First-principles data

Formula & Space group & Functional & Volume [Å³ per atom] & experimental value \\
\hline
Mo$_{15}$Sn$_2$S$_{19}$ & No. 176 & r2SCAN & 19.9 & - \\
MnOCl$_3$ & No. 136 & r2SCAN+U+rVV10 & 19.6 & - \\
NiFeScGe$_2$ & No. 119 & r2SCAN & 15.3 & - \\
AgRb$_2$PSe$_4$ & No. 2 & r2SCAN+rVV10 & 29.9 & - \\
Pb3Nb4O13 & R3m & r2SCAN & 15.0 & - \\
YHoTl$_2$Se$_4$ & No. 10 & r2SCAN+rVV10 & 28.3 & - \\
Sr2MgPt4Sb3 & P-4m2 & r2SCAN & 22.7 & - \\
AlRu$_2$Ce$_2$ & No. 64 & r2SCAN & 20.5 & - \\
Sc$_4$Si$_2$N & No. 139 & r2SCAN & 18.1 & - \\
SnRb$_2$Ge$_3$O$_9$ & No. 176 & r2SCAN & 15.5 & SnRb2Ge3O9 (P-3c1): volume 14.87 Å³/atom (diffraction) \\
NbHBr$_6$ & No. 2 & r2SCAN+rVV10 & 28.1 & - \\
ordered LaGa$_{0.75}$Al$_{0.25}$ & No. 25 & r2SCAN & 28.4 & - \\
In$_2$Mn$_3$Sb$_3$O$_{14}$ & No. 12 & r2SCAN+U & 11.8 & - \\
La2PdZn4Al3 & P-4m2 & r2SCAN & 19.8 & - \\
GaSr$_2$Ge$_3$ & No. 8 & r2SCAN & 25.2 & - \\
Pd$_8$La$_2$B & No. 38 & r2SCAN & 17.8 & - \\
LaZn2Ge2 & P4/nmm & r2SCAN & 19.9 & - \\
CuPtSr$_2$ & No. 38 & r2SCAN & 27.1 & - \\
kappa-phase Mo$_4$Hf$_9$As & - & r2SCAN & 20.1 & - \\
Cu$_2$CeCsAs$_2$ & No. 164 & r2SCAN & 24.8 & - \\
Ti3Nb2Rh2 & I4/mmm & r2SCAN & 15.9 & - \\
LaNiPtSb2 & P4/nmm & r2SCAN & 21.4 & - \\
PbSr$_4$O$_5$ & No. 79 & r2SCAN & 17.3 & - \\
VTi$_3$C$_2$As$_2$ & No. 156 & r2SCAN & 12.8 & - \\
Rb3AgCd2F9 & P-3m1 & r2SCAN & 17.1 & - \\
RbFeF4 & P4/mmm & r2SCAN+U & 16.2 & RbFeF4 (Pbcm): volume 15.30 Å³/atom (diffraction) \\
AlNi$_3$Ta$_2$ & No. 194 & r2SCAN & 13.2 & - \\
AlRhSc$_2$ & No. 225 & r2SCAN & 18.0 & - \\
La2Ni16Al & R3m & r2SCAN & 12.9 & - \\
ErCrO4 & I41/a & r2SCAN+U & 11.4 & ErCrO4 (I41/amd): volume 12.89 Å³/atom (diffraction) \\
Ag3AuI8 & C2/m & r2SCAN+rVV10 & 34.1 & - \\
In$_3$Au$_2$AgY$_2$Ca & No. 38 & r2SCAN & 23.1 & - \\